DFT results

tellurium trioxide in R-3c, #167 was studied in HSE06 hybrid DFT, where its calculated least direct gap equals 3.05 eV.
VNiAl in P4mm was studied in r2SCAN meta-GGA, where its volume equals 13 Å³ per atom.
Within r2SCAN meta-GGA, AlZn2Zr2 in Cmmm, #65 is found to have a bulk modulus of 114 GPa.
Within r2SCAN meta-GGA, tolovkite (IrSbS) in P213 is found to have a density of 10.26 g/cm³, an energy above competing phases of -110 meV/atom and a cohesive energy of 4.80 eV/atom. Measurements on it find a density of 10.5 g/cm³ (tolovkite, calculated from X-ray cell).
Within PBEsol+DMFT at 600 K with a fixed double counting, paramagnetic, B3FeMn in Cmcm, #63 is found to have a paramagnet's gap by DMFT of 0.0 eV, a largest instantaneous local moment along one axis by DMFT of 2.31 μB and a paramagnet's largest lasting local moment along one axis by DMFT of 1.50 μB.
FeZn in P4/nmm, #129 was studied in r2SCAN meta-GGA, where its net magnetic moment equals 0.0 μB per atom.
Fe4Ni15Si in P4/mmm, #123 was studied in r2SCAN meta-GGA, where its density equals 8.73 g/cm³, its energy above competing phases equals 9 meV/atom, its cohesive energy equals 4.84 eV/atom and its states at Fermi level equals 0.62 per eV per atom.
Within DFT-LDA, CuFe2Ge2 in Pmma, #51 (compare: mixture) is found to have a calculated band gap in LDA of 0.00 eV. Measurements on CuFe2Ge2 (Pmma) find a band gap of 0 eV (a metal, no gap).
The (130) surface of Zr5Rh in Cmcm was studied in r2SCAN meta-GGA, where its surface energy equals 1.8 J/m².
Lu2SrTe4 in Pnma, #62 was studied in HSE06 hybrid DFT, where its calculated band gap equals 1.5 eV.
Within r2SCAN meta-GGA, B2 CoGa in Pm-3m, #221 is found to have a formation energy of -0.2 eV per atom. Experimentally, it has a formation enthalpy of -71 kJ/mol (B2).
sodium orthostannate in P-1, #2 was studied in HSE06 hybrid DFT, where its calculated least direct gap equals 3.77 eV.